Calculated properties

crystal	symmetry	system	theory	cell volume per atom [Å3/atom]	observed
Sb2O2Te	I4/mmm, No. 139	-	HSE12	18.3	-
Nb2Mg4Se9	P63/m, No. 176	-	hybrid DFT (HSE06)	23.7	-
Ge3Si4C5	P3m1, No. 156	-	PET-OMat-S (machine-learned potential)	12.8	-
WAs	Cmcm	+3% biaxial strain in the (001) plane	hybrid DFT (HSE06)	16.0	-
Sc2CaTe4	I422, No. 97	-	DFT (r2SCAN)	34.7	-
Ca2Ti2O5	P4/mmm	-	LAK	12.4	-
α-Sn	Fd-3m	-	GFN1-xTB (tight binding)	34.4	volume = 34.19 Å³/atom (diffraction)
ZnCdSn4O6	Pm	-	DFT (r2SCAN)	18.1	-
AsO2	Pmna, No. 53	pressure: 4.5 GPa	rev-vdW-DF2	12.7	AsO2 (Pnma) at ambient pressure: volume = 13.63 Å³/atom (diffraction)
Ta3Zr3Si4	Amm2, No. 38	-	MS1	17.0	-
WTa2SiC4	P3m1, No. 156	+2.25% isotropic strain within the (0001) plane	DFT-PBEsol	13.0	-
Sc2Sr2O5	P4/mmm, No. 123	-	CHGNet 0.3.0 (machine-learned potential)	14.8	-
CoC6N6H3	P-31m, No. 162	-	DFT (r2SCAN)	12.4	-
GaAl3Zn4Rh4Ir4	P-42m, No. 111	-	DFT-PBEsol	13.3	-
ZnMg2Ge2O7	P-421m, No. 113	-	MACE-MPA-0 (machine-learned potential)	12.9	-
MnFe4Co2Pt	I4/mmm	-	rVV10	12.6	-
Sc2TlRbS4	P-6m2, No. 187	-	TM	23.3	-
Al3Ga5N4Sb4	R3m, No. 160	-	DFT-PBEsol	17.4	-
CH6N3O4Re	P-1	at 6 GPa	r2SCAN+D3(BJ)	8.4	CH6N3O4Re (P-1) at ambient pressure: volume = 10.30 Å³/atom (100 K, diffraction)
CoCuS2	P63/mmc, No. 194	-	DFT-PBEsol	15.5	-
Ru2PbS6	P-31m, No. 162	-	MACE-MPA-0 (machine-learned potential)	19.9	-
GaIn2P2As	Immm, No. 71	pressure: 20 GPa	PET-OMat-S (machine-learned potential)	17.2	-
AgSc5S8	F-43m, No. 216	+0.5% isotropic strain within the (111) plane	DFT-PBEsol	21.5	-
Ti3Se5	C2/c, No. 15	-	DFT-PBEsol	19.8	-